Computed values

Ag2CuAsS4 (I-42m, #121), temperature: 300
functional: Boltzmann equation in the hybrid HSE06
orientationally averaged κph at T = 300 K from the BTE with HSE06 force constants: 0.77 W/(m·K)
LTC in the most thermally resistive direction at 300 K from the phonon Boltzmann equation at the HSE06 level: 0.70 W/(m·K)
κL anisotropy (max/min) at 300 K from the HSE06 phonon BTE: 1.16
avg. phonon linewidth/frequency (300 K, BTE, HSE06): 7.30 %
relative coherence contribution to the lattice thermal conductivity at 300 K (BTE, HSE06): 20.00 %

aluminium tantalate (AlTaO4) (I41md, #109), temperature: 300, grain: 20
functional: Boltzmann equation in the hybrid HSE06
orientationally averaged κph at T = 300 K from the BTE with HSE06 force constants: 10.85 W/(m·K)
LTC in the most thermally resistive direction at 300 K from the phonon Boltzmann equation at the HSE06 level: 10.37 W/(m·K)
κL anisotropy (max/min) at 300 K from the HSE06 phonon BTE: 1.07
avg. phonon linewidth/frequency (300 K, BTE, HSE06): 1.97 %
relative coherence contribution to the lattice thermal conductivity at 300 K (BTE, HSE06): 4.29 %
average lattice thermal conductivity at 300 K for a grain size of 20 nm (HSE06): 4.3 W/(m·K)
experiment: AlTaO4 (C2/m): thermal conductivity = 3.9 W/(m K) (polycrystal, 94.5% dense, 298 K, laser flash with DSC heat capacity)

ordered In0.2Al0.8N (Cmc21, #36), temperature: 300, grain: 20
functional: Boltzmann equation in the hybrid HSE06
orientationally averaged κph at T = 300 K from the BTE with HSE06 force constants: 71.46 W/(m·K)
LTC in the most thermally resistive direction at 300 K from the phonon Boltzmann equation at the HSE06 level: 34.35 W/(m·K)
κL anisotropy (max/min) at 300 K from the HSE06 phonon BTE: 3.06
avg. phonon linewidth/frequency (300 K, BTE, HSE06): 0.30 %
relative coherence contribution to the lattice thermal conductivity at 300 K (BTE, HSE06): 0.00 %
average lattice thermal conductivity at 300 K for a grain size of 20 nm (HSE06): 13.0 W/(m·K)

K2MgS2 (Ibam, #72), temperature: 300
functional: Boltzmann equation in the hybrid HSE06
orientationally averaged κph at T = 300 K from the BTE with HSE06 force constants: 1.38 W/(m·K)
LTC in the most thermally resistive direction at 300 K from the phonon Boltzmann equation at the HSE06 level: 1.02 W/(m·K)
κL anisotropy (max/min) at 300 K from the HSE06 phonon BTE: 1.89
avg. phonon linewidth/frequency (300 K, BTE, HSE06): 4.08 %
relative coherence contribution to the lattice thermal conductivity at 300 K (BTE, HSE06): 15.31 %